DFT results

Crystal; Space group; System; Functional; Result
C₁₃O₂Sr₂; P321, no. 150; -; optB88-vdW; "ρ 2.88 g/cc; signed distance to the hull of all other phases (positive above) 97 meV atom⁻¹; D(EF) 0.11 per eV per atom"
Mn₂N₃Si; Cmc2₁, no. 36; -; r2SCAN; "rigidity modulus 64 GPa; elastic modulus 169 GPa"
KCaY(PO4)2; P64; -; HSE06; theoretical minimum direct energy gap 6.77 eV
C₅Hf₂WZr₂; P6₃/mmc, no. 194; -; PBEsol; "ρ 10.93 g/cc; signed distance to the hull of all other phases (positive above) 21 meV atom⁻¹; D(EF) 0.09 per eV per atom"
BeGeAs2; Pna21; -; DD-RSH-CAM with spin-orbit coupling; theoretical band gap 1.03 eV
B2SeS; P2/m; -; HSE06+D3; theoretical band gap 2.47 eV
F₇GaPb; Imma, no. 74; -; r2SCAN; volume per atom 15.8 Å3/atom
B₂Rh₂Sr; Fddd, no. 70; pH: 7; a Pourbaix diagram (r2SCAN, with tabulated energies of ions and oxides); "energy above the Pourbaix hull at pH = 7 and E = 0 V 1.63 eV/atom; dissolved plus gaseous atom fraction on an O- and H-free basis (pH = 7, E = 0 V) 60 %; Pilling–Bedworth ratio for the O-containing solids formed at pH 7 and 0 V 0.0"